Computed values

formula  space group  system  theory  remark  result  experiment
Li3CrMo2O6  C2/m, monoclinic  -  vdW-DF-C09  not the ground state  magnetic moment per atom 0.14 Bohr magnetons per atom  -
NaCl-type MgTe  -  at p = 1 GPa  HSE06  -  theoretical energy band gap 1.05 eV  MgTe (zincblende, F-43m) at ambient pressure: band gap 3.4 eV (direct, low temperature)
KBa2BiO  P4/mmm, tetragonal  -  HSE06  -  crystallographic density Dx 5.704 g/cm^3; mean distance to the closest neighbouring atom 2.912 Å; lattice constant a 5.424 Å; cell length c 5.332 Å; average of the 12 shortest interatomic distances from the Bi site 3.814 Å  -
WMoSiGe3  Cm, monoclinic  -  r2SCAN  -  λep 0.115; electronic MFP λe (T = 300 K) 24.66 nm  -
ilmenite-type NaMnCl3  -  -1.5% equibiaxial strain in (11-20)  PBEsol  -  volume per atom 22.4 Å^3/atom  unstrained NaMnCl3 (R-3): volume 23.36 Å³/atom (diffraction)
Sr3CaMg2  P4/mmm, tetragonal  -  PBEsol  -  lowest zone-center optical phonon frequency (negative if imaginary) 57.82 cm-1; ρph(300 K) in the ab plane 29.49 uOhm cm; phonon-limited electrical resistivity ρc at 300 K 42.55 uOhm cm; λep 0.244; electronic MFP λe (T = 300 K) 7.312 nm  -
Al5PSb4  R3m, rhombohedral  at p = 3 GPa  vdW-DF2  -  volume per atom 28.2 Å^3/atom  -
CsKSe  R-3m  -  HSE06  -  theoretical minimum direct band gap 2.948 eV  -
Nb3Te2  I4/mmm, tetragonal  -2% equibiaxial strain in (001)  MN15-L  -  density of states within about 0.2 eV of the Fermi energy 0.426 states/eV per atom  -
MgScNi  I4mm, tetragonal  -  optPBE-vdW  -  density of states within about 0.2 eV of the Fermi energy 0.620 states/eV per atom; mean Fermi velocity ⟨vF⟩ 4.271 10⁵ m/s; GH 32.44 GPa; Hill Young's modulus EH 82.99 GPa; C11 112.4 GPa; C12 40.08 GPa  -
Sc3Zr  I4/mmm  -  r2SCAN+SOC  -  theoretical energy band gap 0.00 eV  -
NiPt5Fe2  I4/mmm, tetragonal  -  PET-OMat-S (machine-learned potential)  -  volume per atom 14.3 Å^3/atom  -